{"compound": "cubic VPbO₃", "space_group": "Pm3̄m", "method": "DFT (PBEsol)", "remark": "doubtful", "volume per atom [Å³/atom]": 11.4, "experimental value": "VPbO3 (P4mm): volume = 13.53 Å³/atom (300 K, diffraction)"}
{"compound": "VZrSb", "space_group": "I4/mmm", "method": "MS0", "volume per atom [Å³/atom]": 19.3}